DFT results

We ran MACE-MPA-0+D3(BJ) (machine-learned potential) on PbAl₂ZrO₆ (P4/mmm) and found that its mean atomic volume is 10.3 Å³ per atom.
We ran WC on CuO (P4₂/mmc) (biaxial ε_∥ = -1.2%, (001) plane) and found that its mean atomic volume is 10.6 Å³ per atom. When unstrained CuO (C2/c) is measured, the volume is 10.11 Å³/atom (diffraction).
We ran optB86b-vdW on ZrTe (F-43m) and found that its mean atomic volume is 33.9 Å³ per atom. In the lab, ZrTe (P-6m2) shows a volume of 23.63 Å³/atom (diffraction).
We ran GGA-PBEsol on Cu2BrI (P3m1) and found that its mean atomic volume is 24.0 Å³ per atom.
We ran GGA-PBE on ordered Hf₀.₅Zr₀.₅O₂ (P4̄m2) and found that its mean atomic volume is 11.3 Å³ per atom.
We ran SCAN on wurtzite BP and found that its mean atomic volume is 11.6 Å³ per atom. Experiment gives BP (F-43m) a volume of 11.77 Å³/atom (diffraction).
When ordered In₀.₅Ga₀.₅As (Aem2) (uniaxially strained by -0.5% along [001]) is calculated with GGA-PBEsol, the mean atomic volume is 25.4 Å³ per atom.
We ran SevenNet-l3i5 (machine-learned potential) on PbCdF₄ (P4/mmm) (uniaxially strained by +1.5% along [110]) and found that its mean atomic volume is 15.9 Å³ per atom.
When Gd2Mo4Si3C3 (Cmcm) is calculated with PBE+U, the mean atomic volume is 14.4 Å³ per atom.
We ran SevenNet-0 (machine-learned potential) on Mn3ZnF8 (P-42m) (-2.4% uniaxial strain along [001]) and found that its mean atomic volume is 12.1 Å³ per atom.
When TiTa (Cmmm) is calculated with PET-OMAD-S (machine-learned potential), the mean atomic volume is 17.0 Å³ per atom.
When KAs₂ (Fd3̄m) is calculated with r²SCAN, the mean atomic volume is 23.9 Å³ per atom.